cubic antiperovskite Ca<sub>3</sub>OSi by HSE → theoretical E<sub>g</sub> (direct) 0.46 eV, theoretical band gap including spin-orbit coupling 0.44 eV, theoretical spin-orbit-corrected direct band-gap energy 0.44 eV; vs experimental value: Ca3OSi (Pnma): band gap = 0.87 eV (powder, diffuse reflectance)
Tm2H4Se [R-3m] by r²SCAN (remark: 4f levels left out) → E above hull 0.0 meV/atom, ρ<sub>calc</sub> 8.46 g/cc
AcAgOS [P4/nmm] by r²SCAN → compression modulus 74 GPa
CaMg<sub>30</sub>NbO<sub>32</sub> [P4/mmm] by r²SCAN → magnetic moment per atom 0.0 μB per atom
Be<sub>2</sub>F<sub>8</sub>Na<sub>2</sub>Sr [R-3m] by r2SCAN + spin-orbit coupling → spin-splitting energy ΔE (VB) 0.00 meV, coefficient α of the SOC-induced valence-band spin splitting 0.00 eV Å, conduction-electron spin splitting 0.00 meV, spin-splitting strength α in the conduction band 0.00 eV Å
C<sub>2</sub>CaRhRu [I-4m2] by r²SCAN → ħω_p (intraband, unscreened) 3.83 eV, smallest principal value of unscreened ħω_p 3.40 eV, lowest plasmon energy 12.76 eV, α<sub>s</sub> (opaque sample) 58 %, luminous transmittance of a 10 nm thick film 35 %, hyperbolic window width 0.00 eV
Pd<sub>8</sub>Pt<sub>2</sub>Sn [C2/m] by r²SCAN → optical dielectric constant (real part, 633 nm) -15, imaginary part of the dielectric function at 633 nm 19
C<sub>14</sub>H<sub>8</sub>N<sub>2</sub> [C2/c] by r2SCAN+rVV10 → enthalpy of formation 0.1 eV/atom
BaEu2ZnO5 [Pnma] by HSE → theoretical E<sub>g</sub> (direct) 2.96 eV
strontium metaantimonate (SrSb<sub>2</sub>O<sub>6</sub>) [P6<sub>3</sub>/mcm] by r²SCAN → in-plane (ab) electron effective mass 0.40 m₀, m<sub>e</sub>*[001] 0.56 m₀
Li2MgPb [Fm-3m] by r²SCAN → nearest-neighbour Li–Mg distance 2.93 Å, nearest-neighbour Li–Pb distance 2.93 Å
Ag2TeS [P21] by r²SCAN → electron mass parallel to the b-axis 0.28 m₀, electron effective mass along an axis tilted 21 degrees from [101] 0.37 m₀, electron effective mass along an axis tilted 19 degrees from [10−1] 0.59 m₀